DFT results

Formula  Symmetry  Case  Method  Computed band gap [eV]  measured
MgGeN2  P3m1  -0.75% biaxial strain in the (0001) plane  PBEsol+SOC  0.27  MgGeN2 (Pna21): band gap = 4.28 eV (film, optical transmittance)